First-principles data

## GeMg4O8Sn [No. 10], lattice parameters set to Mg4HfSnO8 values
GGA-PBEsol results
average nearest-neighbor distance: 2.023 Å
mean distance d_avg of the 6 nearest atoms from the Ge site: 1.973 Å

## Sr3HfTi2O9 [P-3m1]
GGA-PBEsol results
remark: without LO-TO splitting
highest Γ-point phonon frequency: 856 1/cm

## BiNaO6Ti2 [No. 35], pressurized to 4 GPa
r2SCAN meta-GGA results
computed smallest valence-to-conduction band gap at the same k-point: 2.904 eV
lab value: Na0.5Bi0.5TiO3 (alloy, R3c) at ambient pressure: optical gap = 3.03 eV (ceramic, UV-visible)

## Al2BN3 [No. 156]
MACE-MPA-0 (machine-learned potential) results
mean atomic volume: 9.1 Å3/atom

## S5SbTa [No. 6]
GGA-PBE results
ρ_calc: 3.015 g/cc
average nearest-neighbor distance: 2.321 Å
a-axis lattice constant: 6.797 Å
unit cell dimension b: 3.749 Å
lattice parameter c: 10.03 Å
angle between the a and c axes of the conventional cell: 93.36 °

## MgCdInGa3O8 [R3m]
DFT-LDA results
computed bandgap energy: 1.81 eV

## Be12Mn [No. 139]
GGA-PBE results
magnetic moment: 0.10 Bohr magnetons per atom

## hcp Ag
PBEsol+D3(BJ) results
remark: without LO-TO splitting
highest Γ-point phonon frequency: 199 1/cm

## C5Si7 [No. 156], pressurized to 6 GPa
vdW-DF results
remark: doubtful: the k-mesh, or the interpolation on it, may be too coarse
near-Fermi-level density of states (DOS, window half-width ≈ 0.4 eV): 0.210 states/eV per atom

## BaCd4La [No. 216], under uniaxial strain of -0.75% in the [001] direction
GGA-PBEsol results
ρ_calc: 7.553 g/cc
average nearest-neighbor distance: 3.196 Å
shortest La nearest-neighbour distance: 3.549 Å
largest La–ligand distance in the first coordination shell: 3.728 Å
avg. transverse strain ε_T: 0.214 %

## S [R-3m]
GGA-PBE results
computed bandgap energy: 0.00 eV
lab value: S (orthorhombic, Fddd): band gap = 2.6 eV

## CsCl-type CsAu [Pm-3m], at 8 GPa
PBE+D3(BJ) results
computed bandgap energy: 0.42 eV
lab value: CsAu (CsCl type, Pm-3m) at ambient pressure: optical gap = 2.6 eV (298 K)

## ordered Ga0.5Al0.5Te, isolated sheet
PBEsol+SOC results
computed bandgap energy: 1.51 eV

## ordered Cd0.25Zn0.75O [No. 156]
GGA-PBEsol results
a-axis lattice constant: 3.299 Å
lattice parameter c: 10.90 Å
ρ_calc: 6.018 g/cc
average nearest-neighbor distance: 1.988 Å

## Bi2GdIO4 [No. 123], pressurized to 2 GPa
GGA-PBEsol results
mean atomic volume: 17.7 Å3/atom
lab value: Bi2GdIO4 (P4/mmm) at ambient pressure: volume = 18.45 Å³/atom (diffraction)

## Y2HfTiO7 [Cm]
PW91 results
computed smallest valence-to-conduction band gap at the same k-point: 4.369 eV